Experimentally, Br2Pb (Pnma) has a band gap of 4.1 eV (8 K, two-photon excitation spectroscopy).
Q: What does r2SCAN+rVV10 give for Br<sub>2</sub>Pb [Fm-3m, No. 225]?
A: The calculated band gap is 3.1 eV.

Q: What does HSE06 give for AgCoF<sub>6</sub>K<sub>2</sub> [R-3, No. 148]?
A: The calculated band gap is 3.7 eV.

Task: estimate the vdW-DF-cx result for Ge2Sb2Te3Se2 [P-3m1].
Answer: calculated band gap 0.3 eV

Task: estimate the HSE06 result for CNRbS [Cm, No. 8].
Answer: calculated band gap 5.4 eV